DFT results

| crystal | symmetry | method | mean atomic volume [Å3/atom] | observed |
|---|---|---|---|---|
| Pd5Cu4In | P4/mmm | r²SCAN | 14 | - |
| Sr$_2$VWO$_6$ | C2/m | r2SCAN+U | 12 | - |
| YRuPdSi2 | I-4m2 | r²SCAN | 17 | - |
| CsAg$_2$F$_6$ | R$\bar{3}$ | r²SCAN | 18 | - |
| Na2NdSmS4 | P2/m | r²SCAN | 24 | - |
| BN | P$\bar{6}$m2 | r2SCAN+rVV10 | 9 | BN (F-43m): volume = 5.91 Å³/atom (diffraction) |
| SrUS$_3$ | Pnma | r²SCAN | 24 | - |
| Fe$_6$Al$_2$B | P$\bar{6}$2m | r²SCAN | 12 | - |
| NbTe$_2$ | R$\bar{3}$m | r2SCAN+rVV10 | 28 | NbTe2 (C2/m): volume = 26.20 Å³/atom (diffraction) |
| AgCu2InF8 | I-4 | r²SCAN | 13 | - |
| CuRhSiS4 | Imma | r²SCAN | 16 | - |
| TiNbNi$_2$Si$_4$ | P4mm | r²SCAN | 14 | - |
| Sr$_6$PN$_2$ | R$\bar{3}$ | r2SCAN+rVV10 | 33 | - |
| Hf$_3$Si | Pm$\bar{3}$m | r²SCAN | 19 | - |
| Ba$_3$Zn$_2$ | P4/mbm | r²SCAN | 40 | - |
| WRh$_3$Ir$_2$ | Pmmn | r²SCAN | 14 | - |